{"compound": "Ga₂PSb", "space_group": "R3m", "method": "DFT-PBEsol", "near-Fermi-level density of states (DOS, window half-width ≈ 0.2 eV) [states/eV per atom]": 0.036}
{"compound": "InGa3O6", "space_group": "Cm", "system": "-3% uniaxial strain along [100]", "method": "GFN1-xTB (tight binding)", "ΔE vs. the undeformed cell [meV per atom]": 4.155, "stress along the uniaxial loading direction (positive for tension) [GPa]": -3.708}
{"compound": "K₂PdF₄", "space_group": "P4/mmm", "method": "TPSS", "remark": "doubtful: it includes the strain energy of another functional's geometry", "formation energy from the elements [eV atom⁻¹]": -2.1}
{"compound": "Sb₂S₃", "space_group": "C2/m", "method": "PET-OMAD-S+D3(BJ) (machine-learned potential)", "cell volume per atom [A^3/atom]": 22, "measured": "Sb2S3 (Pnma): volume = 24.16 Å³/atom (diffraction)"}
{"compound": "Sr₂SnS₄", "space_group": "Ama2", "system": "+2.4% equibiaxial strain in (010), other strain components zero", "method": "DFT-PBEsol", "mean nearest-neighbour distance [Å]": 2.565, "min. S–1NN distance [Å]": 2.410, "maximum first-shell S–neighbour separation r_max [Å]": 2.433}
{"compound": "Ce₂ZrO₆", "space_group": "I4/mmm", "method": "DFT-PBE", "cell volume per atom [A^3/atom]": 13}
{"compound": "Fe₃NiB₂", "space_group": "Fmm2", "system": "-3% strain along [001], no Poisson relaxation", "method": "MACE-MPA-0 (machine-learned potential)", "ΔE vs. the undeformed cell [meV per atom]": 11.31, "stress along the uniaxial loading direction (positive for tension) [GPa]": -13.87}
{"compound": "RuIrGeSi", "space_group": "P4mm", "system": "under biaxial strain of -0.5% in the (001) plane", "method": "SevenNet-l3i5 (machine-learned potential)", "cell volume per atom [A^3/atom]": 14}
{"compound": "HgS", "space_group": "P6₃mc", "system": "uniaxially strained by -1% along [112̄0]", "method": "Stillinger-Weber (force field)", "cell volume per atom [A^3/atom]": 25, "measured": "unstrained HgS (F-43m): volume = 25.05 Å³/atom (diffraction)"}
{"compound": "GeSSe", "space_group": "P3m1", "method": "PBE+D3(BJ)", "lattice parameter along the a axis [Å]": 3.512, "c [Å]": 5.842, "density [g/cm^3]": 4.888, "mean nearest-neighbour distance [Å]": 2.480, "measured": "GeSSe (β): density = 3.6 g/cm³ (after shock compression)"}
{"compound": "rutile SnO2", "space_group": "P42/mnm", "system": "-1.5% uniaxial strain along [001]", "method": "rigid-ion Morse (force field)", "remark": "without LO-TO splitting", "highest optical phonon frequency at Γ [cm⁻¹]": 860, "measured": "unstrained SnO2 (rutile, P42/mnm): highest zone-centre phonon = 779.5 cm⁻¹ (powder, 80 K, Raman spectroscopy)"}
{"compound": "ScAl₃O₆", "space_group": "Cm", "method": "DFT-PBE", "remark": "doubtful", "conduction-band effective mass [m0]": 1.68}
{"compound": "TaNb₂", "space_group": "Fmmm", "system": "under biaxial strain of -2.4% in the (001) plane", "method": "DFT-PBE", "cell volume per atom [A^3/atom]": 18}
{"compound": "CdSnGe₂O₇", "space_group": "C2", "system": "uniaxially strained by +1% along [100]", "method": "DFT-PBEsol", "cell volume per atom [A^3/atom]": 13}
{"compound": "AgZn", "space_group": "Pm3̄m", "system": "with the lattice vectors of MnZn", "method": "DFT-PBEsol", "mean nearest-neighbour distance [Å]": 2.546, "mean bond length between the Ag site and its 8 nearest neighbours [Å]": 2.546}
{"compound": "Ni₂PbSb₃O₈", "space_group": "Ama2", "method": "PBE+U", "maximum site-projected spin moment [Bohr magnetons]": 1.780}
{"compound": "Ga3AlP4", "space_group": "Cm", "method": "WC", "direction-averaged hole mass mh (harmonic mean) [m0]": 0.272}
{"compound": "Y₂AlN₃", "space_group": "P3̄m1", "method": "DFT-PBE", "density [g/cm^3]": 5.405, "mean nearest-neighbour distance [Å]": 2.302, "lattice parameter along the a axis [Å]": 3.314, "c [Å]": 7.975, "mean bond length between the Y site and its 6 nearest neighbours [Å]": 2.392}
{"compound": "Ta₈CN₇", "space_group": "Pm", "system": "uniaxially strained by -3% along [100]", "method": "PET-MAD-S 1.6 (machine-learned potential)", "cell volume per atom [A^3/atom]": 13}
{"compound": "HfZr3S8", "space_group": "Amm2", "method": "DFT-PBEsol", "remark": "doubtful", "direction-averaged hole mass mh (harmonic mean) [m0]": 0.348}
{"compound": "HfWN2", "space_group": "P3m1", "method": "SevenNet-0 (machine-learned potential)", "minimum optical phonon frequency ω_min at the Γ point (imaginary modes negative) [cm⁻¹]": 29.87}
{"compound": "geikielite (MgTiO3)", "space_group": "R-3", "system": "at 5 GPa", "method": "DFT-PBEsol", "lattice parameter along the a axis [Å]": 5.013, "c [Å]": 13.68, "density [g/cm^3]": 4.021, "mean nearest-neighbour distance [Å]": 1.890, "min. Ti–1NN distance [Å]": 1.857, "maximum first-shell Ti–neighbour separation r_max [Å]": 2.078, "measured": "MgTiO3 (R-3) at ambient pressure: density = 3.89 g/cm³; MgTiO3 (geikielite, R-3) at ambient pressure: a = 5.054, c = 13.905 Å (powder, 298 K, after cooling from 890 C, X-ray diffraction)"}
{"compound": "Cu3S2Se", "space_group": "P-6m2", "method": "DFT (LDA)", "calculated band gap Eg [eV]": 0.0}
{"compound": "h-BN", "space_group": "P63/mmc", "system": "-2% uniaxial strain along [11-20]", "method": "rev-vdW-DF2", "lattice parameter along the a axis [Å]": 2.509, "c [Å]": 6.558, "density [g/cm^3]": 2.335, "mean nearest-neighbour distance [Å]": 1.435, "min. B–1NN distance [Å]": 1.435, "maximum first-shell B–neighbour separation r_max [Å]": 1.449, "measured": "unstrained BN (h-BN, P63/mmc): density = 2.28 g/cm³ (298 K); unstrained BN (hexagonal, graphite-type, P63/mmc): a = 2.504 Å"}